formula; symmetry; case; functional; remark; result; expt.
RbK2LaBr6; R3; -1% biaxial strain in the (0001) plane; DFT (PBEsol); -; static dielectric constant 6; -
Pd5Co; No. 189; +0.75% biaxial strain in the (10-10) plane; HSE06 hybrid DFT; -; calculated band gap 0.0 eV; -
AuK2P; No. 63; -; PBEsol+D3(BJ); -; volume 25 Å³ per atom; volume = 27.90 Å³/atom (diffraction)
Ba4C3F; No. 221; -; HISS; -; density of states within about 0.2 eV of the Fermi level 1.121 states/eV per atom; -
GeNb2SiSb2; No. 115; -; WC; -; density of states within about 0.2 eV of the Fermi level 0.218 states/eV per atom; -
InBr2I; P63/mmc; on the lattice of GaBr2I; HSE06 hybrid DFT; -; calculated band gap 1.2 eV; -
LiNa3Cs2As2; No. 6; -; DFT (PBEsol); doubtful: the gap is so narrow that the bands may be inverted; mean electron effective mass 0.11 electron masses; -
tetragonal scheelite BVO; No. 88; -; r2SCAN meta-GGA; -; "lowest optical phonon at the zone centre (negative if imaginary) 55.44 cm⁻¹; mean electronic relative permittivity 6.457; long-wavelength refractive index (mean over directions) 2.541; birefringence (extraordinary less ordinary index) -0.200"; BiVO4 (phase not stated): refractive index = 2.45 (single crystal, at 670 nm, mean refractive index)
Ge4C; No. 160; +3% biaxial strain in the (0001) plane; HSE06 hybrid DFT; -; calculated band gap 0.0 eV; -
YLa3B4S12; No. 6; -; r2SCAN meta-GGA; -; mean distance from the B site to its 6 nearest neighbours 2.563 Å; -
Pb4SSeTe2; R-3m; -; DFT (PBEsol); doubtful; hole mass (harmonic mean over directions) 0.105 m_e; -
WAlInO6; No. 163; +3% biaxial strain in the (0001) plane, other dimensions held; r2SCAN meta-GGA; -; "energy relative to the unstrained cell 29.31 meV/atom; mean in-plane stress, positive in tension 13.36 GPa"; -
Ba2IrH5; I4mm; -; DFT-LDA; doubtful: it includes the strain energy of another functional's geometry; formation energy -0.7 eV per atom; -
CoVGe; No. 194; -; DFT (PBEsol); without LO-TO splitting; highest zone-center phonon frequency 302 cm⁻¹; -
In2LaRbI6; No. 146; -; PET-MAD-S 1.6 (machine-learned potential); -; "shear modulus (Hill average) 2.00 GPa; Young's modulus (Hill average) 5.62 GPa; elastic constant C11 13.10 GPa; elastic constant C12 11.07 GPa; elastic constant C13 7.77 GPa; elastic constant C33 10.25 GPa"; -
NaKCsSb; No. 164; -4.5% uniaxial strain along [11-20]; DD-r²SCANH; -; calculated band gap 1.3 eV; -